Simulation summary

Within PBE+D3(BJ), SbTaAs2Cl2 (space group P-6m2) is found to have a near-Fermi-level density of states (DOS, window half-width ≈ 0.2 eV) of 0.513 states/eV per atom.
Within PET-OMat-S (machine-learned potential), InGa2Al5N8 (space group P-42m) (remark: without LO-TO splitting) is found to have an ω_max(Γ) of 772 cm⁻¹.
An atomically thin sheet of CrCoS2Br2 was studied in DFT (PBEsol), where its magnetic moment equals 0.49 μB/atom.
Within DFT (PBE), Li6O2ClBr (space group P4/mmm) ([001] axis strained uniaxially by +1.2%) is found to have a cell volume per atom of 12.3 Å³/atom.
Cd3SeTe2 (space group P-3m1) was studied in MACE-MPA-0 (machine-learned potential), where its ΔHf equals -0.36 eV per atom.
Within PBE+D4, wurtzite AlSb ((0001) in-plane biaxial strain of +2.4%) is found to have a ΔE vs. the undeformed cell of 12.27 meV/atom and an average in-plane stress (σxx + σyy)/2 (tensile > 0) of 2.702 GPa.
Within SevenNet-l3i5 (machine-learned potential), tetragonal WO3 (space group P4/nmm) ((110) in-plane biaxial strain of -2%) is found to have a ΔE vs. the undeformed cell of 19.89 meV/atom and an average in-plane stress (σxx + σyy)/2 (tensile > 0) of -11.86 GPa.
Within MACE-MPA-0 (machine-learned potential), Pb3HfTi2O9 (lead hafnium titanium oxide) (space group P-3m1) (remark: without LO-TO splitting) is found to have an ω_max(Γ) of 801 cm⁻¹.
Within DFT (LDA), FeNiB (space group Ima2) (-2.4% uniaxial strain along [010]) is found to have a near-Fermi-level density of states (DOS, window half-width ≈ 0.2 eV) of 0.785 states/eV per atom, a spin polarisation near the Fermi level of -39.35 % and a maximum spin magnetic moment on a single atom of 1.992 μ_B.
Within hybrid DFT (HSE06), an atomically thin sheet of SnBr2 (tin bromide) is found to have an E_vac − E_VBM of 6.93 eV.
PbCO4 (space group P4/nbm) was studied in MACE-MPA-0 (machine-learned potential), where its GH equals 18.15 GPa, its Hill-averaged Young's modulus equals 49.11 GPa, its c11 equals 77.12 GPa, its c12 equals 48.66 GPa, its c13 equals 38.64 GPa and its c33 equals 96.41 GPa.
Within HSE06@PBE, PbSiC2 (space group P3m1) ((10-10) in-plane biaxial strain of -1%) is found to have a calculated direct gap Eg,dir of 1.501 eV.
Within DFT (LDA), CdSnO3 (space group Pnma) (remark: doubtful: it includes the strain energy of another functional's geometry) is found to have an energy relative to the Cm phase of -108.1 meV/atom.
Within DFT (LDA), Sr2TiSnO6 (strontium titanium tin oxide) (space group P4/mmm) (at p = 4 GPa) is found to have a calculated band gap of 3.02 eV.
InN (indium nitride) was studied in PW91, where its GH equals 52.59 GPa, its Hill-averaged Young's modulus equals 138.0 GPa, its c11 equals 199.9 GPa, its c12 equals 94.36 GPa, its c13 equals 76.65 GPa and its c33 equals 206.6 GPa. Measurements on it find a C12 of 104 GPa (298 K). Measurements on InN (P63mc) find a C11 of 225 GPa (film, grazing-incidence inelastic x-ray scattering), a C13 of 108 GPa (film, grazing-incidence inelastic x-ray scattering) and a C33 of 265 GPa (film, grazing-incidence inelastic x-ray scattering).
Zn2Pb3S3Se2 (space group Cm) was studied in mBJ, where its directionally averaged hole effective mass (harmonic mean) equals 0.982 m_e.
In2ZnGeO6 (space group P-6m2) was studied in DFT (r2SCAN), where its cell volume per atom equals 12.0 Å³/atom.
ordered LiCl0.8Br0.2 (space group I4/mmm) was studied in PET-OMat-S (machine-learned potential) (remark: without LO-TO splitting), where its ω_max(Γ) equals 358 cm⁻¹. As measured, LiCl0.8Br0.2 (alloy, Fm-3m) has a highest zone-centre phonon of 189 cm⁻¹ (film, 295 K, far-infrared transmission minimum).
Within DFT (PBEsol), SrPbHf2O6 (space group P4/mmm) (remark: doubtful) is found to have an effective mass of electrons of 0.46 m_e.
Within vdW-DF, cotunnite-type MgH2 is found to have an energy relative to the rutile phase of 130.2 meV/atom.
Within HSE06@PBE, NaLiNb2O6 (space group R3) is found to have a calculated direct gap Eg,dir of 5.098 eV.
Within DFT (r2SCAN), ordered W0.75Mo0.25Si2 (space group Cmmm) (remark: doubtful: the average over energy may be far from the value at the Fermi level itself, and can even change the other way) is found to have a near-Fermi-level density of states (DOS, window half-width ≈ 0.4 eV) of 0.092 states/eV per atom.
Within DFT (PBEsol), ordered Sn0.25Si0.75O2 (space group C2) is found to have a ρ_calc of 2.929 g cm⁻³, a mean nearest-neighbour distance of 1.651 Å, an a-axis length of 7.219 Å, a length of lattice vector c of 7.238 Å, a lattice angle β of the conventional cell of 90.41 ° and a ⟨d⟩ from the Sn site to its 4 NNs of 1.944 Å.
Zn2SnSiO6 (space group R3) (-1.2% biaxial strain in the (0001) plane) was studied in mBJ (remark: doubtful), where its directionally averaged hole effective mass (harmonic mean) equals 2.250 m_e.
TaSi3C2Ge2 (space group P3m1) (at p = 4 GPa) was studied in DFT (PBE), where its a-axis length equals 3.074 Å, its length of lattice vector c equals 13.82 Å, its ρ_calc equals 6.381 g cm⁻³ and its mean nearest-neighbour distance equals 2.114 Å.
Within PBE+D3, Al4P2AsSb (space group Cm) (-3% uniaxial strain along [010]) is found to have a directionally averaged hole effective mass (harmonic mean) of 0.251 m_e.
ZrSnPtSe6 (zirconium tin platinum selenide) (space group R3) was studied in DFT (PBE), where its effective mass of electrons equals 1.25 m_e.
GaCuSeTe (space group I212121) was studied in SevenNet-l3i5+D3(BJ) (machine-learned potential), where its cell volume per atom equals 24.3 Å³/atom.
Within DFT (PBEsol), AgZnN (space group P63/mmc) is found to have a ΔHf of 0.51 eV per atom.
ordered Cd0.5Hg0.5Se (space group P4/mmm) (initial structure: P4/mmm) was studied in DFT (PBEsol), where its cell volume per atom equals 22.6 Å³/atom.
As2Te2S (space group R3m) was studied in MACE-MPA-0+D3(BJ) (machine-learned potential), where its c11 equals -246.1 GPa, its c12 equals 376.2 GPa, its c13 equals 42.70 GPa, its c33 equals 59.99 GPa and its c44 equals -133.0 GPa.
Within DFT (PBE), W2MoO9 (tungsten molybdenum oxide) (space group Cmmm) ((001) in-plane biaxial strain of +1%) is found to have an a-axis length of 7.534 Å, a unit-cell edge length b of 13.02 Å, a length of lattice vector c of 3.825 Å, a ρ_calc of 5.378 g cm⁻³, a mean nearest-neighbour distance of 1.921 Å and a min. W–1NN distance of 1.912 Å.